Simulation summary

Q: What does GFN1-xTB (tight binding) give for Ge3Sn (P-3m1, trigonal) ((0001) plane strained biaxially by -0.8%) (remark: without LO-TO splitting)?
A: The highest zone-center phonon is 236 cm⁻¹.

Task: estimate the PET-OMAD-S (machine-learned potential) result for Y3Si2Cl (P-3m1, trigonal) (remark: without LO-TO splitting).
Answer: highest zone-center phonon 304 cm⁻¹

Task: estimate the EAM (force field) result for MoSi2-type Au2Al (ε = -3% along [001], all other strain components zero) (remark: without LO-TO splitting).
Answer: highest zone-center phonon 244 cm⁻¹

Q: What does LDA give for RbAgF3 (Pm-3m) (+1% uniaxial strain along [111], other dimensions held) (remark: without LO-TO splitting)?
A: The highest zone-center phonon is 467 cm⁻¹.
When unstrained RbAgF3 (tetragonal distorted perovskite, I4/mcm) is measured, the highest zone-centre phonon is 477 cm⁻¹ (powder, 300 K, Raman).

Q: What does PBEsol give for GeSb2S4 (I-4m2, tetragonal) (remark: without LO-TO splitting)?
A: The highest zone-center phonon is 223 cm⁻¹.

Q: What does PBE give for PbGeO4 (Cmmm, orthorhombic) (remark: without LO-TO splitting)?
A: The highest zone-center phonon is 666 cm⁻¹.

Q: What does SevenNet-l3i5 (machine-learned potential) give for Pd5PbGa (R3m, rhombohedral) (remark: without LO-TO splitting)?
A: The highest zone-center phonon is 197 cm⁻¹.

Q: What does AM05 give for fluorite-type CoSi2 ((001) plane strained biaxially by -3%) (remark: without LO-TO splitting)?
A: The highest zone-center phonon is 398 cm⁻¹.

Q: What does r2SCAN give for Ga2PSb (R3m, rhombohedral) (at 8 GPa) (remark: without LO-TO splitting)?
A: The highest zone-center phonon is 390 cm⁻¹.

Task: estimate the GFN1-xTB (tight binding) result for SiGe (P-3m1, trigonal) (remark: without LO-TO splitting).
Answer: highest zone-center phonon 439 cm⁻¹
When Si0.5Ge0.5 (diamond-type random alloy, Fd-3m) is measured, the highest zone-centre phonon is 490 cm⁻¹ (film, 300 K, Raman scattering).

Q: What does r2SCAN give for Rb2PtI6 (Fm-3m, cubic) ((001) plane strained biaxially by -1.5%) (remark: without LO-TO splitting)?
A: The highest zone-center phonon is 179 cm⁻¹.

Task: estimate the GFN1-xTB (tight binding) result for SiSn (Pmma) (remark: without LO-TO splitting).
Answer: highest zone-center phonon 460 cm⁻¹

Q: What does BLYP give for wurtzite GaSb (P63mc) (remark: without LO-TO splitting)?
A: The highest zone-center phonon is 197 cm⁻¹.
Experiment gives GaSb (F-43m) a highest zone-centre phonon of 226 cm⁻¹ (by Raman scattering, on a bulk sample).

Q: What does MACE-MPA-0+D3(BJ) (machine-learned potential) give for MgAl2SnO6 (R32, rhombohedral) (remark: without LO-TO splitting)?
A: The highest zone-center phonon is 729 cm⁻¹.

Task: estimate the SevenNet-0 (machine-learned potential) result for Zr2NO (R-3m, rhombohedral) (remark: without LO-TO splitting).
Answer: highest zone-center phonon 450 cm⁻¹

Task: estimate the PBEsol result for GeSi2C2Sn (P3m1, trigonal) (remark: without LO-TO splitting).
Answer: highest zone-center phonon 789 cm⁻¹

Q: What does MACE-MPA-0 (machine-learned potential) give for CeRu4P12 (Im-3) (at 8 GPa) (remark: without LO-TO splitting)?
A: The highest zone-center phonon is 440 cm⁻¹.

Q: What does MACE-MPA-0 (machine-learned potential) give for Zr3Fe4Sb2 (P-62m, hexagonal) (remark: without LO-TO splitting)?
A: The highest zone-center phonon is 203 cm⁻¹.

Task: estimate the MACE-MPA-0 (machine-learned potential) result for GeHf2O6 (C2) (remark: without LO-TO splitting).
Answer: highest zone-center phonon 855 cm⁻¹

Task: estimate the PET-OMat-S (machine-learned potential) result for CuPt-ordered Ga2PAs ((11-20) plane strained biaxially by -0.75%) (remark: without LO-TO splitting).
Answer: highest zone-center phonon 342 cm⁻¹

Q: What does PET-OMAD-S (machine-learned potential) give for Pb2MgS2Se (P3m1, trigonal) (remark: without LO-TO splitting)?
A: The highest zone-center phonon is 268 cm⁻¹.

Q: What does MACE-MPA-0 (machine-learned potential) give for Pb3ZrTi2O9 (Pm) (remark: without LO-TO splitting)?
A: The highest zone-center phonon is 816 cm⁻¹.

Task: estimate the PBEsol result for L12 NbRu3 (-2.4% biaxial strain in (001), no Poisson relaxation) (remark: without LO-TO splitting).
Answer: highest zone-center phonon 244 cm⁻¹

Q: What does PW91 give for MgSiO3 ilmenite ((0001) plane strained biaxially by +3%) (remark: without LO-TO splitting)?
A: The highest zone-center phonon is 733 cm⁻¹.
Experimentally, unstrained MgSiO3 (R-3) has a highest zone-centre phonon of 802 cm⁻¹ (powder, 293 K, Raman spectroscopy).

Task: estimate the PBE result for GaAlPSb (Pmm2) (on the lattice of GaAlAsSb) (remark: without LO-TO splitting).
Answer: highest zone-center phonon 341 cm⁻¹

Q: What does MACE-MPA-0 (machine-learned potential) give for MnP-type IrSi (under +2.25% shear between [100] and [010]) (remark: without LO-TO splitting)?
A: The highest zone-center phonon is 443 cm⁻¹.

Task: estimate the PET-OMat-S (machine-learned potential) result for HfWZr2Si4 (Pm, monoclinic) (remark: without LO-TO splitting).
Answer: highest zone-center phonon 406 cm⁻¹

Q: What does PBEsol give for a free-standing 2D crystal of SnPbSSe (remark: without LO-TO splitting)?
A: The highest zone-center phonon is 262 cm⁻¹.

Q: What does PET-MAD-S 1.6 (machine-learned potential) give for β-Sn3N4 (P63/m) (remark: without LO-TO splitting)?
A: The highest zone-center phonon is 754 cm⁻¹.

Task: estimate the PBE result for WC-type NbN (P-6m2) (remark: without LO-TO splitting).
Answer: highest zone-center phonon 523 cm⁻¹

Task: estimate the PBE result for B2 CsH (under +2.25% shear between [110] and [001]) (remark: without LO-TO splitting).
Answer: highest zone-center phonon 312 cm⁻¹

Q: What does GFN1-xTB (tight binding) give for SiC (P6_3/mmc, hexagonal) (remark: without LO-TO splitting)?
A: The highest zone-center phonon is 889 cm⁻¹.
As measured, SiC (3C (zinc blende), F-43m) has a highest zone-centre phonon of 797.5 cm⁻¹ (292 K, FTIR reflectance).